Task: estimate the PET-MAD-S 1.6 (machine-learned potential) result for AgCs2AsBr6 in P4/mmm, #123.
Answer: incompressibility 24 GPa

Q: What does MEAM (force field) give for NiCo3Fe4 in Cmmm, #65 (-0.75% uniaxial strain along [010])?
A: The E_strain is 0.122 meV atom⁻¹ and the uniaxial stress (tension positive) is -0.448 GPa.

Q: What does PET-OMAD-S+D3(BJ) (machine-learned potential) give for ordered Cd0.25Zn0.75O in Cm, #8 (+1% uniaxial strain along [100])?
A: The volume is 13 Å³ per atom.

Task: estimate the LDA result for ordered Ge0.25Si0.75 in R3m, #160 (remark: without LO-TO splitting).
Answer: highest-frequency Γ mode without LO–TO splitting 502 cm-1
In experiments on Ge0.25Si0.75 (diamond-type random alloy, Fd-3m), the highest zone-centre phonon is 502 cm⁻¹ (film, 300 K, Raman scattering).

Q: What does PBE+D3(BJ) give for ordered GaTe0.25Se0.375S0.375 in P3m1, #156?
A: The wavenumber of the lowest-lying optical phonon at the Brillouin zone centre (negative if imaginary) is 14.29 cm-1.

Task: estimate the optB88-vdW result for WSnSe4 in P2/m, #10.
Answer: volume 25 Å³ per atom

Task: estimate the PBE result for Ni3PdGe2Si2 in Pm, #6 (remark: doubtful: it includes the strain energy of another functional's geometry).
Answer: E_form -0.4 eV per atom

Q: What does PBEsol give for TiCo2PbO6 in R3, #146 (remark: doubtful)?
A: The spin polarization near the Fermi level is -30.37 %.

Task: estimate the PBE result for ordered GaAs0.5Sb0.5 in P-4m2, #115 (remark: doubtful).
Answer: stiffness matrix element C44 38.62 GPa, Voigt-Reuss-Hill Poisson ratio ν_VRH 0.275, estimated Vickers hardness (empirical correlation) 4.132 GPa, aggregate compressional wave velocity V_P 4.117 km/s, shear sound speed (polycrystalline) 2.294 km/s and Debye temperature Θ_D from the average sound velocity 254.0 K

Q: What does revPBE give for AgLiS2 in Pnnm, #58?
A: The calculated band gap is 0.5 eV.

Task: estimate the HSE06 result for Al3InN4 in Amm2 (Imm2 order).
Answer: calculated band gap 3.2 eV

Task: estimate the PBE result for Sn2Pt in Fm-3m, #225 (on the lattice of PtAl2) (remark: without LO-TO splitting).
Answer: highest-frequency Γ mode without LO–TO splitting 229 cm-1

Task: estimate the PBE result for ordered Ge0.5Si0.5O2 in Cmmm, #65 (on the lattice of ZrSiO4).
Answer: G_H 74.57 GPa and polycrystalline Young's modulus (Hill) 163.0 GPa

Task: estimate the LDA result for ScGe2SbSe5 in P3m1, #156 (-0.75% biaxial strain in the (0001) plane).
Answer: directionally averaged hole effective mass (harmonic mean) 0.663 m_0

Q: What does revPBE give for ZrPb2GeN4 in Cm, #8?
A: The calculated band gap is 1.8 eV.

Q: What does PET-OMat-S (machine-learned potential) give for GaAu2Gd2P in P-6m2, #187 (at 4 GPa)?
A: The volume is 21 Å³ per atom.

Q: What does rev-vdW-DF2 give for ordered Zr1.5Ti0.5N in Pm, #6 (-1.2% biaxial strain in the (010) plane)?
A: The density of states within about 0.4 eV of the Fermi energy is 0.538 states/eV per atom.

Task: estimate the PBEsol result for Co3GdB2 in P6/mmm, #191.
Answer: a-axis length 4.973 angstrom, unit-cell parameter c 2.965 angstrom, density 9.298 g/cm3, average nearest-neighbor distance ⟨d_NN⟩ 2.198 angstrom, distance from boron to the closest atom in its first coordination shell 2.064 angstrom and distance from boron to the furthest atom in its first coordination sphere 2.064 angstrom
As measured, it has a = 5.074, c = 3.039 Å (diffraction).

Q: What does PET-OMAD-S (machine-learned potential) give for an ultrathin sheet of HfSrS6?
A: The E_form is -0.9 eV per atom.

Q: What does PET-MAD-S 1.6 (machine-learned potential) give for Mo5Nb3N8 in Cm, #8 (+1.6% uniaxial strain along [100])?
A: The E_strain is 2.717 meV atom⁻¹ and the uniaxial stress (tension positive) is 5.167 GPa.

Q: What does GFN1-xTB (tight binding) give for ordered Sn0.25Ge0.375Si0.375 in Cm, #8 (+1.2% uniaxial strain along [100])?
A: The volume is 25 Å³ per atom.

Task: estimate the PBEsol result for CuCo2 in P-3m1, #164 (remark: doubtful).
Answer: density of states within about 0.2 eV of the Fermi energy 0.753 states/eV per atom

Q: What does PBEsol give for rock salt TiN in Fm-3m, #225?
A: The density of states at the Fermi level is 0.405 states/eV per atom and the mean Fermi velocity ⟨v_F⟩ is 7.391 10⁵ m/s.

Task: estimate the LDA result for AgInCu in I4mm, #107.
Answer: density of states within about 0.2 eV of the Fermi energy 0.264 states/eV per atom

Q: What does SevenNet-l3i5 (machine-learned potential) give for Fe4SnGe7 in Amm2?
A: The wavenumber of the lowest-lying optical phonon at the Brillouin zone centre (negative if imaginary) is -66.71 cm-1.

Q: What does PBE give for Bi2O2Te in I4/mmm, #139?
A: The volume is 21 Å³ per atom.

Q: What does PBE give for Cu2Hg in P-3m1, #164?
A: The volume is 16 Å³ per atom.

Q: What does PBEsol give for ScIn3Cd2O8 in R-3m, #166?
A: The volume is 14 Å³ per atom.

Task: estimate the PBE result for PbCu2O2 in C2/c, #15 (-1.5% biaxial strain in the (010) plane) (remark: doubtful).
Answer: directionally averaged hole effective mass (harmonic mean) 1.337 m_0

Task: estimate the PBEsol result for PrZnPO in R-3m (on the lattice of GdZnPO).
Answer: calculated band gap 0.0 eV

Task: estimate the r2SCAN result for PbSnSi6 in R3m, #160 (remark: without LO-TO splitting).
Answer: highest-frequency Γ mode without LO–TO splitting 448 cm-1

Task: estimate the PBE result for Co7Zr4Ge6 in Im-3m, #229.
Answer: a-axis length 7.883 angstrom